Within TASK, gray Se (+1.5% [0001]/[11̄00] shear strain) is found to have a calculated direct band gap of 2.137 eV. Experiment gives unstrained Se (P3221) a smallest direct gap of 1.95 eV (at an unstated temperature). Within PET-OMat-S (machine-learned potential), Ti₄NiGaN₂ (P6̄m2, No. 187) is found to have an atomic volume of 12.5 Å^3/atom. ordered Nb₂W₂.₅Mo₀.₅ (P4/mmm, No. 123) was studied in PBEsol (remark: doubtful: two programs disagree under PBEsol), where its n(589 nm) equals 3.367 and its imaginary part of the refractive index at 589 nm equals 3.609. Within PET-OMat-S+D3(BJ) (machine-learned potential), C₇H₆Cl₄N₂O₂ (Cc, No. 9) is found to have an atomic volume of 13.2 Å^3/atom. In the lab, C7H6Cl4N2O2 (Cc) shows a volume of 13.28 Å³/atom (295 K, diffraction).